At the r2SCAN meta-GGA level, the copper zinc sulfide Cu₄ZnS₅ in P3m1 shows a net moment of 0.00 μB per atom.
At the r2SCAN+rVV10 level, the sodium indium selenide Na₅InSe₄ in Pbca shows a bulk modulus of 26 GPa.
According to r2SCAN meta-GGA, BaSiO₃ in P-1 has a bulk modulus of 66 GPa.
According to r2SCAN meta-GGA, A15 Mo has a density of 10.04 g/cm³, a cohesive energy of 5.52 eV/atom and a states at Fermi level of 0.515 per eV per atom. Measurements on Mo (Im-3m) find a density of 10.1 g/cm³ (293 K) and a cohesive energy of 658 kJ/mol, or 6.82 eV per atom (atomisation enthalpy).
According to HSE06+D3, AlSbSiO₅ in C2/c has a volume of 10.7 Å³ per atom.
At the r2SCAN meta-GGA level, the zinc beryllium selenide ZnBe₃Se₄ in P-43m shows a density of 4.57 g/cm³, an energy above competing phases of 25 meV/atom and a cohesive energy of 3.76 eV/atom.
At the r2SCANh level, the manganese vanadium sulfide MnV₄S₈ in F-43m shows a band gap by r2SCANh of 1.10 eV and an excess of the least direct gap over the band gap by r2SCANh of 0.02 eV.
According to r2SCAN meta-GGA, the silver telluride AgTe₂ in P-3m1 (wavelength: 1240, thickness: 10) has a least plasma energy over polarisations of 6.40 eV, a ratio of the second-greatest to the greatest of the three principal plasma energies of 0.83, a reflectance at 1240 nm of 84 %, a plasmonic quality −ε1/ε2 at 1240 nm of 1.04, a lightness L* of 94 and a redness a* of -1.
At the r2SCAN+rVV10 level, CuMgHg₂GaTe₅ in C222₁ shows a volume of 31.2 Å³ per atom.
At the GGA-PBEsol level, NbSiB in Cmcm shows a phonon-limited resistivity at 300 K along the best direction of 6.59 μΩ cm, a ratio of the highest to the lowest resistivity by direction of 2.06, a phonon-limited resistivity at 77 K by Ziman's formula of 0.55 μΩ cm, a rise of the phonon-limited resistivity with temperature at 300 K of 0.466 % per K, a Drude lifetime of the electrons at 300 K of 36.6 fs and a plasma energy in PBEsol of 3.83 eV.
At the r2SCAN+rVV10 level, K4Sr28Sn11Bi28 in P222 shows a volume of 38.8 Å³ per atom.
At the r2SCAN meta-GGA level, the niobium vanadium boride NbV₄B₆ in Cmmm shows a net moment of 0.00 μB per atom.
According to r2SCAN+rVV10, intermetallic AcCdIn in P6₃mc has a volume of 30.0 Å³ per atom.
According to r2SCAN meta-GGA, the strontium niobium oxide Sr₂Nb₂O₇ in Cmc2₁ has a density of 5.14 g/cm³, an energy above competing phases of -9 meV/atom and a cohesive energy of 6.50 eV/atom. Experiment gives Sr2Nb2O7 (Cmc21) a density of 5.1 g/cm³ (X-ray density).
According to r2SCAN meta-GGA, Cu3TaSe2S2 in Cmm2 has an energy of formation of -0.66 eV per atom.
According to HSE06 hybrid DFT, GeSe₂ in Ibam has a calculated band gap of 1.90 eV. When GeSe2 (P21/c) is measured, the band gap is 2.74 eV (at an unstated temperature).